First-principles data

| crystal | space group | case | expt. | functional | result |
|---|---|---|---|---|---|
| rhombohedral ScFeH7 | R3m, No. 160 | - | - | r²SCAN | calculated smallest direct gap 2.37 eV |
| orthorhombic Ba2VO3N | Pnma, No. 62 | - | - | r²SCAN | formation energy per atom -2.64 eV/atom |
| tetragonal AcSbO | P4/nmm, No. 129 | ISPIN = 1 | - | r²SCAN | cell volume per atom 23.8 Å³/atom |
| triclinic WOF4 (tungsten oxide tetrafluoride) | P-1, No. 2 | - | - | r2SCAN+D4 | lattice energy U_L 76.0 kJ/mol |
| Re2SiO6 | P-31m | - | - | r2SCAN+U | calculated smallest direct gap 0.66 eV |
| BaAuTeF | P42/ncm | - | - | r2SCAN+rVV10 | magnetic moment 0.00 μ_B/atom |
| TlReO4 | I41/amd | - | TlReO4 (phase not stated): density 6.89 g/cm³ | r²SCAN | calculated density 6.02 g/cm3; signed distance to the hull of all other phases (positive above) 32 meV per atom; cohesive energy 5.08 eV/atom |
| triclinic RbAg3Te2 | P-1, No. 2 | - | - | r2SCAN+rVV10 | calculated density 6.55 g/cm3; cohesive energy 3.01 eV/atom |
| BaGa2Te4 | I-4 | - | - | HSE | calculated energy band gap 2.30 eV |
| orthorhombic YPdC2 | Amm2, No. 38 | ISPIN = 1 | - | r²SCAN | calculated density 6.63 g/cm3; cohesive energy 6.13 eV/atom; N(E_F) 0.28 per eV per atom |
| triclinic BaSn2S5 | P1, No. 1 | - | - | r2SCAN+rVV10 | magnetic moment 0.00 μ_B/atom |
| cubic CrO2 (chromium dioxide) | Pa-3, No. 205 | - | CrO2 (P42/mnm): formation enthalpy -599 kJ/mol (298 K, thermochemical tables) | r²SCAN | formation energy per atom -2.02 eV/atom |
| hexagonal CrTa3O6 | P6_3/mcm, No. 193 | - | - | GGA-PBE | calculated energy band gap 0.00 eV |
| orthorhombic AlCl2F | Immm, No. 71 | - | - | optB86b-vdW | exfoliation energy 17.4 meV/Å^2 |
| orthorhombic Li2TcCl6 | Cmmm, No. 65 | - | - | r2SCAN+rVV10 | calculated density 2.80 g/cm3; signed distance to the hull of all other phases (positive above) 225 meV per atom; cohesive energy 3.27 eV/atom; N(E_F) 0.29 per eV per atom |
| tetragonal rubidium calcium fluoride | - | - | RbCaF3 (Pm-3m): band gap 10.9 eV | HSE | calculated smallest direct gap 8.90 eV |
| orthorhombic V6Cr3B2C7 | Amm2, No. 38 | - | - | GGA-PBE | formation energy per atom -0.42 eV/atom |
| orthorhombic Mn2Ni2Zn | Imm2, No. 44 | - | - | r²SCAN | G-modulus 65 GPa; Young modulus 169 GPa |
| FeGe3O8 | Cmmm | - | - | r2SCAN+U | formation energy per atom -1.73 eV/atom |
| monoclinic KNiCoF6 | P2/m, No. 10 | double counting: following, kelvin: 600 | - | PBEsol+DMFT at 600 K | percentage of magnetic-ion-derived states at the poorer edge of the DMFT gap E_g, reported as 0 if E_g is zero or set by a wide band 66 % |
| tetragonal GeS2 (germanium(IV) sulfide) | P4_2/nmc, No. 137 | start: r²SCAN | GeS2 (amorphous): optical gap 3.07 eV (298 K, Tauc gap) | GW (G₀W₀@r2SCAN) | calculated energy band gap 2.74 eV |
| CsSnS2 | C2 | - | - | r2SCAN+rVV10 | formation energy per atom -0.91 eV/atom |
| hexagonal Mg2PtSi | P6_3/mmc, No. 194 | - | - | r²SCAN | magnetic moment 0.00 μ_B/atom |
| tetragonal K2CoMnO4 | I-4, No. 82 | - | - | r2SCAN+U | calculated density 3.62 g/cm3; N(E_F) 0.03 per eV per atom |